Calculated properties

compound	space group	case	functional	result	experiment
cadmium germanium phosphide	R3m, no. 160	point defect Al<sub>Ge</sub>, 1 out of 7	PET-OMat-S (machine-learned potential)	energy of substitution -1.00 eV	-
L10 NiPt	P4/mmm, no. 123	-	PBE	magnetic moment per atom 0.54 μB/atom	Ni0.5Pt0.5 (alloy, Fm-3m): saturation moment per atom 0.22 μB (average moment per atom)